r²SCAN+rVV10 predicts that MoPtSe$_{2}$Te$_{2}$ (space group Pm) has a cell parameter a of 5.846 Å, a cell parameter along the b axis of 3.640 Å, a unit-cell parameter c of 6.784 Å, a calculated density of 8.115 g/cm3, an average nearest-neighbor distance ⟨d$_{NN}$⟩ of 2.563 Å and a lattice angle β of the conventional cell of 93.29 °.
PBEsol gives Au$_{5}$Ag$_{3}$ (space group I4/mmm) (+1% biaxial strain parallel to (110)) a cell parameter a of 5.712 Å, a unit-cell parameter c of 8.280 Å, a calculated density of 16.09 g/cm3, an average nearest-neighbor distance ⟨d$_{NN}$⟩ of 2.856 Å, a minimum distance from Au to its nearest neighbors of 2.856 Å and a longest Au bond length in the first coordination shell of 2.910 Å.
PBE+U gives MoGdC$_{2}$ (space group Pnma) a cell parameter a of 5.740 Å, a cell parameter along the b axis of 3.455 Å and a unit-cell parameter c of 10.79 Å.
LDA predicts that full-Heusler AlRu$_{2}$Ti has a cell parameter a of 5.984 Å, a calculated density of 8.587 g/cm3 and an average nearest-neighbor distance ⟨d$_{NN}$⟩ of 2.591 Å.
r²SCAN predicts that W2Mo (space group Cmme) (+1.2% biaxial strain in the (001) plane) has a cell parameter a of 3.206 Å, a cell parameter along the b axis of 4.546 Å, a unit-cell parameter c of 13.27 Å, a calculated density of 15.93 g/cm3, an average nearest-neighbor distance ⟨d$_{NN}$⟩ of 2.728 Å and a minimum distance from W to its nearest neighbors of 2.728 Å.
r²SCAN predicts that YLuTa2O8 (space group C2) (+1% uniaxial strain along [010]) has a cell parameter a of 6.953 Å, a cell parameter along the b axis of 11.02 Å, a unit-cell parameter c of 5.041 Å, a calculated density of 8.565 g/cm3, an average nearest-neighbor distance ⟨d$_{NN}$⟩ of 1.961 Å and a minimum distance from Ta to its nearest neighbors of 1.866 Å.
PBE gives ZnMgO$_{2}$ (space group R$\bar{3}$m) ([0001] axis strained uniaxially by +2.4%) a cell parameter a of 3.027 Å, a unit-cell parameter c of 15.17 Å, a calculated density of 5.038 g/cm3, an average nearest-neighbor distance ⟨d$_{NN}$⟩ of 2.144 Å, a minimum distance from Mg to its nearest neighbors of 2.131 Å and a longest Mg bond length in the first coordination shell of 2.131 Å.
PBE predicts that paraelectric LN (-0.5% biaxial strain parallel to (0001)) has a cell parameter a of 5.196 Å, a unit-cell parameter c of 13.83 Å, a calculated density of 4.554 g/cm3, an average nearest-neighbor distance ⟨d$_{NN}$⟩ of 1.975 Å, a minimum distance from Li to its nearest neighbors of 1.971 Å and a longest Li bond length in the first coordination shell of 1.971 Å. Measurements on unstrained LiNbO3 (R-3c) find a = 5.138, c = 13.499 Å (diffraction). Measurements on unstrained LiNbO3 (R3c) find a density of 4700 kg/m³, or 4.7 g/cm³ (single crystal, trigonal 3m).
PBE predicts that CuMnO2 (space group P-1) has a cell parameter a of 2.888 Å, a cell parameter along the b axis of 3.183 Å, a unit-cell parameter c of 5.928 Å, a calculated density of 5.278 g/cm3, an average nearest-neighbor distance ⟨d$_{NN}$⟩ of 1.868 Å and a minimum distance from Cu to its nearest neighbors of 1.848 Å. Experiment gives it a = 2.88 Å (2 K, neutron powder diffraction, on the paper's own axes). Experiment gives CuMnO2 (crednerite, C2/m) a density of 5.3 g/cm³.
PBE+U gives PdFe$_{2}$Cr$_{3}$O$_{8}$ (space group C2/m) a cell parameter a of 10.39 Å, a cell parameter along the b axis of 6.154 Å, a unit-cell parameter c of 6.221 Å and a lattice angle β of the conventional cell of 126.6 °.
PBE+D3(BJ) predicts that CdCl$_{2}$ (cadmium(II) chloride) (space group R$\bar{3}$m) (+2% biaxial strain parallel to (0001)) has a cell parameter a of 3.935 Å, a unit-cell parameter c of 17.11 Å, a calculated density of 3.981 g/cm3, an average nearest-neighbor distance ⟨d$_{NN}$⟩ of 2.670 Å, a minimum distance from Cl to its nearest neighbors of 2.670 Å and a longest Cl bond length in the first coordination shell of 2.670 Å. In experiments on unstrained CdCl2 (C19, R-3m), the density is 4.047 g/cm³. In experiments on unstrained CdCl2 (hexagonal, R-3m), a = 3.854, c = 17.46 Å.
PBE gives TiMoRu2 (space group P4/mmm) (+3% uniaxial strain along [001]) a cell parameter a of 2.958 Å, a unit-cell parameter c of 6.783 Å, a calculated density of 9.680 g/cm3, an average nearest-neighbor distance ⟨d$_{NN}$⟩ of 2.659 Å, a minimum distance from Mo to its nearest neighbors of 2.765 Å and a longest Mo bond length in the first coordination shell of 3.392 Å.
PBEsol predicts that Pt4TiSi3 (space group Pm) has a cell parameter a of 5.747 Å, a cell parameter along the b axis of 3.675 Å, a unit-cell parameter c of 5.842 Å, a calculated density of 12.31 g/cm3, an average nearest-neighbor distance ⟨d$_{NN}$⟩ of 2.412 Å and a lattice angle β of the conventional cell of 93.93 °.
PBE predicts that Ag$_{2}$Y (space group I4/mmm) has a cell parameter a of 3.750 Å, a unit-cell parameter c of 9.262 Å, a calculated density of 7.766 g/cm3, an average nearest-neighbor distance ⟨d$_{NN}$⟩ of 3.046 Å, a minimum distance from Y to its nearest neighbors of 3.059 Å and a longest Y bond length in the first coordination shell of 3.083 Å. Experiment gives it a = 3.701, c = 9.201 Å (MoSi2 type).
PBE+U predicts that MnPbO$_{4}$ (space group P2$_{1}$/c) has a cell parameter a of 6.910 Å, a cell parameter along the b axis of 7.554 Å, a unit-cell parameter c of 8.754 Å and a lattice angle β of the conventional cell of 126.4 °.
r²SCAN predicts that In$_{3}$As$_{2}$Sb (space group P3m1) has a cell parameter a of 4.426 Å, a unit-cell parameter c of 10.86 Å, a calculated density of 5.552 g/cm3 and an average nearest-neighbor distance ⟨d$_{NN}$⟩ of 2.675 Å.
PBE+D3(BJ) predicts that HfSSe (space group P3m1) (+1% biaxial strain parallel to (0001)) has a cell parameter a of 3.692 Å, a unit-cell parameter c of 5.901 Å, a calculated density of 6.900 g/cm3, an average nearest-neighbor distance ⟨d$_{NN}$⟩ of 2.586 Å, a minimum distance from Se to its nearest neighbors of 2.676 Å and a longest Se bond length in the first coordination shell of 2.676 Å.
PBE gives NbWO5 (space group I4mm) (at 8 GPa) a cell parameter a of 5.250 Å, a unit-cell parameter c of 8.926 Å, a calculated density of 4.816 g/cm3, an average nearest-neighbor distance ⟨d$_{NN}$⟩ of 1.851 Å, a minimum distance from Nb to its nearest neighbors of 1.870 Å and a longest Nb bond length in the first coordination shell of 1.925 Å.
PBEsol gives CaCNSb (space group R3m) (P = 0.5 GPa) a cell parameter a of 4.189 Å, a unit-cell parameter c of 17.48 Å, a calculated density of 3.523 g/cm3, an average nearest-neighbor distance ⟨d$_{NN}$⟩ of 1.734 Å, a minimum distance from Ca to its nearest neighbors of 2.518 Å and a longest Ca bond length in the first coordination shell of 2.518 Å.
PBEsol predicts that SnSi$_{3}$C$_{4}$ (space group P3m1) has a cell parameter a of 3.199 Å, a unit-cell parameter c of 10.54 Å, a calculated density of 4.465 g/cm3 and an average nearest-neighbor distance ⟨d$_{NN}$⟩ of 1.907 Å.
PBEsol gives NiCo$_{3}$Si$_{8}$ (space group Cmmm) ([010] axis strained uniaxially by +1%) a cell parameter a of 7.490 Å, a cell parameter along the b axis of 10.76 Å, a unit-cell parameter c of 3.749 Å, a calculated density of 5.058 g/cm3, an average nearest-neighbor distance ⟨d$_{NN}$⟩ of 2.296 Å and a minimum distance from Co to its nearest neighbors of 2.288 Å.
PBEsol gives AlSc$_{3}$N$_{4}$ (space group Cmmm) (-1.6% biaxial strain parallel to (001)) a cell parameter a of 6.075 Å, a cell parameter along the b axis of 8.663 Å, a unit-cell parameter c of 3.125 Å, a calculated density of 4.400 g/cm3, an average nearest-neighbor distance ⟨d$_{NN}$⟩ of 2.146 Å and a minimum distance from Sc to its nearest neighbors of 2.167 Å.
PBEsol predicts that GeSiO$_{4}$ (space group Cmmm) ([100] axis strained uniaxially by +0.75%) has a cell parameter a of 6.108 Å, a cell parameter along the b axis of 6.134 Å, a unit-cell parameter c of 2.778 Å, a calculated density of 5.256 g/cm3, an average nearest-neighbor distance ⟨d$_{NN}$⟩ of 1.813 Å and a minimum distance from Si to its nearest neighbors of 1.796 Å.
PBE predicts that Ni$_{7}$Pd (space group Pmmm) (-0.75% biaxial strain parallel to (001)) has a cell parameter a of 2.540 Å, a cell parameter along the b axis of 3.489 Å, a unit-cell parameter c of 10.30 Å, a calculated density of 9.410 g/cm3, an average nearest-neighbor distance ⟨d$_{NN}$⟩ of 2.480 Å and a minimum distance from Ni to its nearest neighbors of 2.466 Å.